DFT results

r2SCAN+U+rVV10 run on Fr3FeCl5 in Cmcm, #63 finished: highest magnetic moment on any atom = 3.57 μB, saturation magnetic polarisation J_s = 0.00 T, FM stabilisation energy against the most favourable competing order = -2 meV per magnetic atom
r2SCAN run on MgV4O5 in I4/mmm finished: highest magnetic moment on any atom = 2.12 μB, saturation magnetic polarisation J_s = 0.00 T, FM stabilisation energy against the most favourable competing order = -380 meV per magnetic atom
PBE run on GdLuO3 in Pnma finished: highest magnetic moment on any atom = 6.78 μB, saturation magnetic polarisation J_s = 0.00 T, FM stabilisation energy against the most favourable competing order = -2 meV per magnetic atom
PBE run on ErTiGe in P4/nmm, #129 (remark: 4f moments left out) finished: highest magnetic moment on any atom = 0.22 μB, saturation magnetic polarisation J_s = 0.03 T, Fermi-level spin polarization magnitude = 25 %, FM stabilisation energy against the most favourable competing order = 1 meV per magnetic atom [experiment: ordered moment 8.6 μB (for Er, 2 K, neutron powder diffraction), saturation moment per atom 2.767 μB (polycrystal, in a saturating field, 2 K, magnetisation isotherm up to 7 T)]
r2SCAN+U run on ScMoO3 in R3c, #161 finished: highest magnetic moment on any atom = 1.71 μB, saturation magnetic polarisation J_s = 0.00 T, FM stabilisation energy against the most favourable competing order = -38 meV per magnetic atom
r2SCAN+rVV10 run on CsRuCl6 in R-3 finished: highest magnetic moment on any atom = 1.74 μB, saturation magnetic polarisation J_s = 0.00 T, FM stabilisation energy against the most favourable competing order = -29 meV per magnetic atom
r2SCAN+rVV10 run on Co2O(SO4) in I41/amd, #141 finished: highest magnetic moment on any atom = 2.52 μB
r2SCAN run on Cr7Se9Cl3 in P1 finished: highest magnetic moment on any atom = 3.01 μB, saturation magnetic polarisation J_s = 0.59 T, FM stabilisation energy against the most favourable competing order = 6 meV per magnetic atom
r2SCAN run on CePdSb in P63mc, #186 finished: highest magnetic moment on any atom = 1.01 μB, saturation magnetic polarisation J_s = 0.16 T, Fermi-level spin polarization magnitude = 72 %, FM stabilisation energy against the most favourable competing order = 2 meV per magnetic atom [experiment: CePdSb (phase not stated): ordered moment 0.9 μB (for Ce, low temperature), saturation moment per atom 0.4 μB]
r2SCAN+rVV10 run on CaMnBi2 in P4/nmm, #129 finished: highest magnetic moment on any atom = 4.23 μB, saturation magnetic polarisation J_s = 0.00 T, Fermi-level spin polarization magnitude = 0.0 %, FM stabilisation energy against the most favourable competing order = -265 meV per magnetic atom [experiment: ordered moment 3.68 μB (single crystal, for Mn, 50 K, single-crystal neutron diffraction)]
r2SCAN+rVV10 run on rubidium nickel tribromide in Pm-3m, #221 finished: highest magnetic moment on any atom = 1.44 μB, saturation magnetic polarisation J_s = 0.00 T, FM stabilisation energy against the most favourable competing order = -255 meV per magnetic atom
PBE run on CePrAl2O6 in R32, #155 (remark: 4f moments left out) finished: highest magnetic moment on any atom = 0.93 μB, saturation magnetic polarisation J_s = 0.11 T